Pd3Tl2Se2 (R-3m): calculated and measured properties

Lattice constant c
- calculated, r²SCAN: 15.09 Å
- experiment: 14.781 Å (diffraction)

Lattice constant a
- calculated, r²SCAN: 5.848 Å
- experiment: 5.774 Å (diffraction)